First-principles data

TASK predicts that orthorhombic Rb2TlBr3 [Immm] has a theoretical minimum direct band gap of 5.736 eV.

r2SCAN+D3(BJ)-ATM+SOC predicts that a neutral H interstitial in La2Pd3Ga4Sn [P-4m2] (30-atom cell) has a N(E) within ~0.4 eV of EF of 0.469 states/eV per atom.

r2SCAN meta-GGA predicts that Au substituting for Nb in A15 Nb3Sn [Pm-3n] (1 in 24) has a substitution energy E_sub of -0.05 eV.

DFT-LDA gives neutral v_As (site 4 of 4) in monoclinic Ga4Al3As7 [C2] (56-atom cell, from the pure elements) (remark: doubtful: it includes the strain energy of another functional's geometry) a formation energy E_f of 3.78 eV.

Experiment gives undoped Cu2GeS3 (Cc) a band gap of 1.59 eV (exciton photoluminescence). AK13 gives Sn substituting for Ge in Cu2GeS3 [Cmc21] (1 in 6) a theoretical largest eigenvalue gap in the neighborhood of the Fermi level of 0.720 eV and a theoretical energy gap between occupied and unoccupied states of 0.720 eV.

Experiment gives Sr4Ti3O10 (I4/mmm) a band gap of 3.39 eV (film, 49.3 nm, in the basal plane, ellipsometry and reflectivity). DFT-LDA predicts that In_Sr (9-fold site) in tetragonal Sr4Ti3O10 [I4/mmm] (12.5% In) has a theoretical largest eigenvalue gap in the neighborhood of the Fermi level of 2.064 eV and a theoretical energy gap between occupied and unoccupied states of 0.000 eV.

r2SCAN meta-GGA gives Fe_Nb in monoclinic VNb2TaO8 [P2/m] (1 in 4) a cell length a of 4.733 Å, a b-axis lattice constant of 3.054 Å, a c lattice constant of 9.496 Å, a mean dopant–neighbour distance over the 6 closest atoms of 2.108 Å and a relative change in volume per atom of -1.395 %.

LC-ωPBE gives neutral v_Cr in tetragonal FrK2CrO4 [I-42m] (32-atom cell) a M_tot per cell of 2 μ_B and a largest on-site spin moment of 0.367 μ_B.

HSE06 hybrid DFT gives neutral v_Zr in tetragonal Zr4InGe [P4/mcc] (24-atom cell) a N(E) within ~0.4 eV of EF of 0.615 states/eV per atom.

BEEF-vdW gives Pb substituting for Cu in CaCu2O3 [Pmmn] (1 in 16) a N(E) within ~0.4 eV of EF of 0.298 states/eV per atom.

rVV10 predicts that the (110) surface of tetragonal Zr2AuAg [P4mm] (9.8 Å film) has a vacuum work function of 4.40 eV.

DFT-LDA gives Re2SSe2Te [P-1] a theoretical minimum direct band gap of 1.049 eV.

r2SCAN+rVV10 predicts that Ge_Al in cubic WCrFeAl [F-43m] (1 in 8) (remark: doubtful: the cells may be in different spin or electronic states, so their differences needn't come from the stated change) has a substitution energy E_sub of 1.15 eV.

HSEsol predicts that the (100) surface of Fe2Pt3 [Fdd2] (9.2 Å film) has a N(E) within ~0.2 eV of EF of 0.328 states/eV per atom, a spin polarization around the Fermi energy of -23.79 % and a largest on-site spin moment of 3.639 μ_B.

DFT-LDA predicts that As_Te (site 1 of 4) in triclinic HfZr2Se2Te4 [P1] (1 in 16) has a N(E) within ~0.4 eV of EF of 0.231 states/eV per atom.

r2SCAN meta-GGA gives Zn_Cu in hexagonal V4AuCuC2 [P-6m2] (1 in 4) a cell length a of 2.905 Å, a c lattice constant of 13.03 Å, a mean dopant–neighbour distance over the 12 closest atoms of 2.797 Å and a relative change in volume per atom of 0.534 %.

r2SCAN+SOC predicts that the (110) surface of tetragonal TaPdZn2 [P4/mmm] (6.1 Å film) (remark: doubtful: the k-mesh, or the interpolation on it, may be too coarse) has a N(E) within ~0.2 eV of EF of 0.737 states/eV per atom.

r2SCAN+SOC gives Hf substituting for Ta in Ti5Ta [P-62m] (1 in 6) (remark: doubtful: it includes the strain energy of another functional's geometry) a substitution energy E_sub of -0.15 eV.

r2SCAN meta-GGA predicts that the (010) surface of monoclinic CuSn2As3 [Cc] (6.2 Å film) (remark: doubtful) has a vacuum work function of 4.84 eV.

r2SCAN meta-GGA predicts that W substituting for Ti (site 1 of 5) in Ti5Ta3N4 [P4mm] (1 in 20) has a N(E) within ~0.4 eV of EF of 0.620 states/eV per atom.

MS2 gives tetragonal Ru4Rh5 [I4/mmm] a N(E) within ~0.4 eV of EF of 0.967 states/eV per atom.

DFT (PBEsol) gives Bi substituting for Sb in Mn2AsSb [P-6m2] (25% Bi) a N(E) within ~0.4 eV of EF of 0.731 states/eV per atom, a spin polarization around the Fermi energy of -26.72 %, a M_tot per cell of 21.98 μ_B and a largest on-site spin moment of 2.829 μ_B.

r2SCAN meta-GGA predicts that the (11-20) surface of BaLa2Co [P-3m1] (10.1 Å film) has a N(E) within ~0.2 eV of EF of 1.286 states/eV per atom.

PBEsol+U predicts that I substituting for Se (site 2 of 3) in Y3CuSiSe7 [P63] (1 in 14) (remark: doubtful) has a M_tot per cell of 0.373 μ_B and a largest on-site spin moment of 0.072 μ_B.